Simulation summary

[HSE06@PBE] chalcopyrite In₀.₅Ga₀.₅P in I-42d, No. 122, +3% biaxial strain in the (001) plane, other dimensions held: calculated Eg^dir = 1.389 eV; vs experiment: unstrained In0.5Ga0.5P (alloy, F-43m): band gap 1.98 eV
[GW (G₀W₀@PBE)] gallium aluminum nitride GaAl₂N₃ in Immm, No. 71, +2% biaxial strain in the (001) plane: calculated Eg^dir = 3.862 eV; vs experiment: GaAl2N3 (alloy, P63mc): band gap 4.87 eV (film, optical transmittance and reflectance)
[GW (G₀W₀@PBE)] ordered Mg₀.₅Zn₀.₅O in P3m1, No. 156: calculated Eg^dir = 3.709 eV; vs experiment: Mg0.5Zn0.5O (alloy, P63mc): band gap 4.5 eV (film)
[PBE0@PBE] ordered Ge₀.₇₅Si₀.₂₅ in R3m, No. 160, -2.25% biaxial strain in the (0001) plane: calculated Eg^dir = 1.918 eV
[PBE0@PBE] 3C-silicon carbide in F-43m, No. 216, -1.5% biaxial strain in the (111) plane: calculated Eg^dir = 6.313 eV; vs experiment: unstrained SiC (3C, F-43m): smallest direct gap 5.8 eV (X5v-X1c critical point transition, assigned with band calculation, reflectivity)
[DFT (PBEsol)] Ga2Al2GeO8 in C2/m, +2% uniaxial strain along [001]: calculated Eg^dir = 2.987 eV
[DFT-LDA] LiRuN in P63mc, +2.4% biaxial strain in the (0001) plane, other dimensions held: calculated Eg^dir = 1.017 eV
[PW91] ordered In₀.₅Al₀.₅N in P3m1, No. 156, at 3 GPa: calculated Eg^dir = 0.966 eV; vs experiment: In0.5Al0.5N (alloy, wurtzite, P63mc): optical gap 2.56 eV (film, sputtered on sapphire, degenerate n-type 10^20-10^21 cm-3, Burstein-Moss shifted)
[optB88-vdW] SnScGeSbSe₅ in P3m1, No. 156: calculated Eg^dir = 0.743 eV
[HSE06 hybrid DFT] ScOH in Fddd, No. 70, at 9 GPa: calculated Eg^dir = 3.372 eV
[HSE06 hybrid DFT] strontium lead titanium oxide SrPbTi₂O₆ in I4mm, No. 107, +1.5% uniaxial strain along [100]: calculated Eg^dir = 3.544 eV
[DFT (PBEsol)] SrTiO₃ (strontium titanate) in P4mm, No. 99, at 10 GPa: calculated Eg^dir = 2.213 eV; vs experiment: SrTiO3 (cubic perovskite) at ambient pressure: smallest direct gap 3.75 eV (298 K, Gamma-Gamma)
[HSE06@PBE] Si₃N₄ (silicon nitride) in I-43d, No. 220, on the lattice of Ge3N4: calculated Eg^dir = 4.372 eV; vs experiment: unstrained Si3N4 (cubic spinel, Fd-3m): band gap 4.8 eV (powder, soft X-ray absorption and emission spectroscopy)
[PBE0@PBE] magnesium zinc oxide Mg₂ZnO₃ in I4/mmm, No. 139: calculated Eg^dir = 5.779 eV
[GFN1-xTB (tight binding)] SiC₃ in Imm2, No. 44, +1% uniaxial strain along [100]: calculated Eg^dir = 1.468 eV
[WC] GeSe (germanium selenide), 2D sheet: calculated Eg^dir = 0.907 eV
[PBE0] SiGe in Amm2, +2.4% biaxial strain in the (100) plane, other dimensions held: calculated Eg^dir = 1.628 eV
[r2SCAN meta-GGA] Mo2SSe2Te in Pm, -3% uniaxial strain along [010]: calculated Eg^dir = 1.053 eV
[HSE06@PBE] GaInSTe in Pm, No. 6: calculated Eg^dir = 1.608 eV
[HSE06@PBE] Cd₂MgSeTe₂ in Cm, No. 8: calculated Eg^dir = 1.835 eV
[HSE06@PBE] double perovskite barium yttrium tantalate in Fm-3m, No. 225, -2% uniaxial strain along [110]: calculated Eg^dir = 5.052 eV; vs experiment: unstrained Ba2YTaO6 (Fm-3m): band gap 4.6 eV (powder, diffuse reflectance)
[DFT (PBEsol)] InAl3O6 in R3: calculated Eg^dir = 3.720 eV
[HSE06@PBE] tetragonal yttrium oxychloride, -1.5% biaxial strain in the (001) plane: calculated Eg^dir = 6.469 eV
[GW (G₀W₀@PBEsol)] Mg₂AsI in R3m, No. 160, +3% uniaxial strain along [11-20], other dimensions held: calculated Eg^dir = 1.465 eV
[DFT-LDA] ZrTiO4 in Pmn21, +2% biaxial strain in the (001) plane: calculated Eg^dir = 3.245 eV; vs experiment: unstrained ZrTiO4 (alloy, Pbcn): band gap 3.65 eV (diffuse reflectance at room temperature)
[DFT (PBE)] lithium bismuth tin oxide LiBiSn₂O₆ in P4/mmm, No. 123: calculated Eg^dir = 2.570 eV
[HSE06 hybrid DFT] ScGa2AlN4 in P-42m: calculated Eg^dir = 4.205 eV
[GLLB-SC] ordered Hf₀.₈Zr₀.₂Se₂ in P-3m1, No. 164, -1.6% biaxial strain in the (0001) plane: calculated Eg^dir = 1.721 eV
[HSE06@PBE] BiSb₃Se₄Te₂, 2D sheet: calculated Eg^dir = 1.588 eV
[HSE06 hybrid DFT] GeC₅ in P3m1, No. 156, +2.4% biaxial strain in the (0001) plane, other dimensions held: calculated Eg^dir = 3.673 eV
[optB88-vdW] cubic hafnium oxide: calculated Eg^dir = 3.781 eV; vs experiment: HfO2 (monoclinic, P21/c): smallest direct gap 5.61 eV (powder, 300 K, diffuse reflectance)
[GW (G₀W₀@PBE)] ordered GaP₀.₅Sb₀.₅ in P-4m2, No. 115: calculated Eg^dir = 0.734 eV